{"compound": "LuTlS2", "space_group": "R-3m", "method": "r2SCAN+rVV10", "volumetric mass density [g/cc]": 7.49, "crystal binding energy relative to isolated atoms [eV atom⁻¹]": 4.96}
{"compound": "NaLa(SO4)2·H2O", "space_group": "P3121", "method": "r2SCAN meta-GGA", "total magnetic moment per atom [μB per atom]": 0.00}
{"compound": "Ba3CoC3N3", "space_group": "P6_3/m", "method": "r2SCAN meta-GGA", "theoretical direct gap Eg^dir [eV]": 1.37}
{"compound": "CaMgAg2", "space_group": "P4/mmm", "method": "r2SCAN meta-GGA", "volumetric mass density [g/cc]": 5.40, "crystal binding energy relative to isolated atoms [eV atom⁻¹]": 2.61, "density of states at the Fermi level [per eV per atom]": 0.404}
{"compound": "NbS2BrCl", "space_group": "P-1", "method": "HSE06 hybrid DFT", "theoretical energy gap [eV]": 2.43}
{"compound": "AlTc2", "space_group": "I4/mmm", "method": "linear response in PBEsol", "electron-phonon coupling constant λ": 0.34}
{"compound": "ZnIBr", "space_group": "I2_12_12_1", "system": "wavelength: 1064", "method": "crystal optics for second-harmonic generation (r2SCAN+rVV10's bands, shifted to HSE06's gap)", "birefringence (λ = 1064 nm)": 0.017, "minimum phase-matchable second-harmonic wavelength λSH [nm]": 896}
{"compound": "BaBC3N3", "space_group": "R-3c", "method": "r2SCAN meta-GGA", "total magnetic moment per atom [μB per atom]": 0.00}
{"compound": "CsCl-type AuLi", "space_group": "Pm-3m", "method": "r2SCAN, from the optical spectrum", "intraband plasma frequency [eV]": 7.68}
{"compound": "Ba2GeTe4", "space_group": "P2_1/m", "method": "r2SCAN meta-GGA", "formation energy from the elements [eV atom⁻¹]": -1.24}
{"compound": "KSnSb", "space_group": "P63mc", "method": "G0W0 with spin-orbit coupling", "theoretical energy gap [eV]": 0.85, "measured": "band gap 0.54 eV (powder, diffuse reflectance)"}
{"compound": "Al3KCs2F12", "space_group": "R-3m", "method": "r2SCAN meta-GGA", "εs": 6.9}
{"compound": "SnCuSc", "space_group": "P6_3mc", "method": "HSE06 hybrid DFT", "volumetric mass density [g/cc]": 6.56}
{"compound": "Nb2N3", "space_group": "P-4m2", "method": "r2SCAN meta-GGA", "electron-phonon resistivity at 300 K along the direction of highest conductivity [μΩ-cm]": 51.43, "ratio of the largest to the smallest principal resistivity": 3.74, "phonon-limited resistivity at 77 K from the Ziman formula (r2SCAN) [μΩ-cm]": 6.19, "temperature coefficient of the phonon-limited resistivity at 300 K in r2SCAN [% per K]": 0.42, "Drude mean free time of electrons at 300 K from the r2SCAN functional [fs]": 5.2, "Drude plasma frequency calculated with r2SCAN [eV]": 3.71}
{"compound": "Mg3CdO4", "space_group": "Cmmm", "method": "HSE06 hybrid DFT", "mean atomic volume [Å^3/atom]": 10.3}
{"compound": "SnGd2S4", "space_group": "I-42d", "method": "r2SCAN+rVV10, calibrated", "IS (119Sn) [mm/s]": 4.07}
{"compound": "SrS4O13", "space_group": "C2/c", "method": "HSE06 hybrid DFT", "theoretical energy gap [eV]": 6.99}
{"compound": "NbPbS2", "space_group": "P-6m2", "method": "r2SCAN meta-GGA", "volumetric mass density [g/cc]": 7.23, "crystal binding energy relative to isolated atoms [eV atom⁻¹]": 4.78, "density of states at the Fermi level [per eV per atom]": 0.265}
{"compound": "ilmenite-type ZnSiO3", "method": "a calculation of effective masses (r2SCAN on HSE06's structure, without spin-orbit coupling)", "hole effective mass in the lightest direction [m_0]": 2.07, "largest principal effective mass of holes [m_0]": 4.92, "splitting between the top two valence bands at the VBM [eV]": 0.16, "smallest vertical gap to the next band up among states near the conduction band edge [eV]": 3.18, "smallest energy separation to the next band among states near the valence band maximum [eV]": 0.00}
{"compound": "K2Mo2O7", "space_group": "P-1", "method": "r2SCAN with independent particles and HSE06's gap, at 589 nm", "optical birefringence at λ = 589 nm (provided ħω is below the direct bandgap)": 0.130, "sub-direct-gap refractive index n(589 nm)": 1.97}
{"compound": "Cd4MgCa", "space_group": "F-43m", "method": "r2SCAN meta-GGA", "flat-surface absorptance averaged over the solar spectrum [%]": 21, "negative of the ratio of the real to the imaginary part of the permittivity at 300 nm": 1.63, "reflectivity at 300 nm [%]": 67, "visible light transmittance of a film 10 nm thick [%]": 21, "difference in %R between polarizations (λ = 300 nm) [points]": 0}
{"compound": "Be2Pd", "space_group": "I4/mmm", "method": "r2SCAN meta-GGA", "formation energy from the elements [eV atom⁻¹]": -0.34}
{"compound": "tolovkite (IrSbS)", "space_group": "P213", "system": "temperature: 300", "method": "Boltzmann equation in PET-OMAD (on a structure that the potential relaxed and DFT didn't)", "average κL at 300 K (MLIP, BTE) [W m-1 K-1]": 25.90, "κL along the highest-κL direction (BTE, MLIP, 300 K) [W m-1 K-1]": 25.90, "LTC in the most thermally resistive direction at 300 K from the phonon Boltzmann equation with MLIP force constants [W m-1 K-1]": 25.9, "ratio of κL along the most conductive direction to that along the least conductive at 300 K (Boltzmann transport, ML interatomic potential)": 1.00, "average isotopically pure lattice thermal conductivity at 300 K (BTE, machine-learning potential) [W m-1 K-1]": 26.40, "mean ratio of phonon linewidth to phonon frequency at 300 K from the Boltzmann equation with MLIP force constants [%]": 0.2}
{"compound": "KAsP2O8", "space_group": "P-3", "method": "r2SCAN meta-GGA", "mean atomic volume [Å^3/atom]": 13.0}